Simulation summary

compound & case & method & result & expt. \\
\hline
β-Ge3N4 & - & PBE & unit-cell edge length a 8.129 Å; lattice parameter c 3.114 Å; ρ_calc 5.104 g/cc; average nearest-neighbor distance 1.854 Å; minimum interatomic distance 1.852 Å & a = 8.032 Å (powder diffraction); Ge3N4 (hexagonal): density = 5.25 g/cm³ (powder, 298 K) \\
AsP & neutral antisite arsenic on the phosphorus sublattice (site 3 of 3) in a sheet, 36-atom cell & PBEsol & E_vac − E_VBM 4.50 eV & - \\